| Crystal | Space group | System | measured | Method | Remark | Result |
|---|---|---|---|---|---|---|
| InGaAsSb | P3m1 | (11-20) surface, 4.3 Å film | - | GGA-PBEsol | - | average distance from each atom to its closest neighbor 2.511 Å; film thickness (nucleus to nucleus) 3.161 Å; minimum distance between any two atoms 2.406 Å |
| NbSi3C4 | P3m1 | (11-20) surface, 7.8 Å film | - | MACE-MPA-0 (machine-learned potential) | - | specific surface energy 2.1 J m⁻² |
| orthorhombic cadmium metastannate (001) surface | - | 8.3 Å film | bulk CdSnO3 (Pnma): band gap = 3.0 eV (powder) | GGA-PBE | - | theoretical band gap 0.7 eV |
| PdCd$_{3}$ (111) surface | Pm-3m | 9.6 Å film | - | GGA-PBE | doubtful | N(E) within ~0.2 eV of E$_{F}$ 0.507 states/eV per atom |
| face-centered cubic zinc | - | substitutional bismuth dopant, 1 in 27 | - | MACE-MPA-0 (machine-learned potential) | - | substitution energy 1.4 eV |
| TiTaNi$_{4}$ | F-43m | zirconium dopant on a titanium site, 1 in 4 | - | GGA-PBE | doubtful | total magnetic moment per cell 2.769 Bohr magnetons; largest single-site spin moment (m$_{max}$) 0.287 Bohr magnetons |
| InGa$_{2}$P$_{3}$ | P2$_{1}$ | neutral indium vacancy defect, 24-atom cell | - | r²SCAN | doubtful: the moment doesn't fit the electron count, so bands are partly filled on this k-mesh | total magnetic moment per cell 1.556 Bohr magnetons; largest single-site spin moment (m$_{max}$) 0.311 Bohr magnetons |
| ordered MoS$_{0.5}$Te$_{1.5}$ | P3m1 | neutral tellurium self-interstitial, 24-atom cell | - | SCAN | doubtful | total magnetic moment per cell 0.118 Bohr magnetons; largest single-site spin moment (m$_{max}$) 0.068 Bohr magnetons |
| In$_{2}$GaAlN$_{4}$ | P2$_{1}$ | iron dopant on a gallium site, 1 in 4 | - | r²SCAN+rVV10 | doubtful: it includes the strain energy of another functional's geometry | substitution energy 1.5 eV |
| HfTi$_{2}$SnO$_{8}$ | P3m1 | - | - | r²SCAN | doubtful: it includes the strain energy of another functional's geometry | ΔH$_{f}$ -2.8 eV per atom |
| Cd$_{6}$S$_{5}$Se | Cm | - | - | RPBE+D3 | doubtful: it includes the strain energy of another functional's geometry | ΔH$_{f}$ -0.7 eV per atom |
| ScAgP$_{2}$S$_{6}$ | P-31c | sheet, 1 layer | - | r²SCAN+D3(BJ) | - | CBM depth below vacuum 4.1 eV |
| HfTiN | Cmmm | neutral titanium-on-hafnium antisite, 24-atom cell | - | GGA-PBE | - | N(E) within ~0.4 eV of E$_{F}$ 0.506 states/eV per atom |
| BaPbF$_{2}$ClI | Pm | - | - | PBE+D3(BJ) | - | V/N 25 A^3/atom |
| HfTiZr$_{2}$O$_{8}$ | P-42m | - | - | TPSS | - | theoretical band gap 3.6 eV |
| marcasite-type ruthenium diphosphide | - | - | a = 5.117, b = 5.891, c = 2.871 Å (diffraction, on the paper's own axes) | GGA-PBE | - | lattice parameter along the a axis 5.137 Å; b 5.919 Å; length of lattice vector c 2.898 Å |
| ZnSnO3 | C2/m | - | - | LDA | - | lattice parameter along the a axis 12.73 Å; b 3.216 Å; length of lattice vector c 5.984 Å; density 6.485 g/cm³; average distance from each atom to its closest neighbor 1.939 Å; β angle of the conventional unit cell 103.9 degrees |
| geikielite (magnesium titanate) | R-3 | - | volume = 10.26 Å³/atom (diffraction) | LDA | - | V/N 10 A^3/atom |
| HfTiAs$_{2}$Br$_{2}$ | Pm | - | - | PBE+D3(BJ) | - | minimum optical phonon frequency ω$_{min}$ at the Γ point (imaginary modes negative) 80.89 cm⁻¹ |
| SnSb$_{2}$Te$_{4}$ | R-3m | sheet, 2 layers | - | HSE | - | theoretical minimum vertical band gap 0.545 eV |
| NaAg$_{4}$Br$_{5}$ (100) surface | C2/m | 17.9 Å film | - | GGA-PBE | - | specific surface energy 0.1 J m⁻² |
| NiAs-type CrSb | P63/mmc | (11-20) surface, 8.0 Å film | - | r²SCAN | - | work function 4.8 eV |
| ordered In$_{0.5}$Ga$_{0.5}$S | R3m | sheet, 2 layers | - | HSE06@PBE | - | theoretical minimum vertical band gap 2.251 eV |
| r-boron nitride | - | sheet, 3 layers | - | r²SCAN | doubtful | ionization potential 6.1 eV |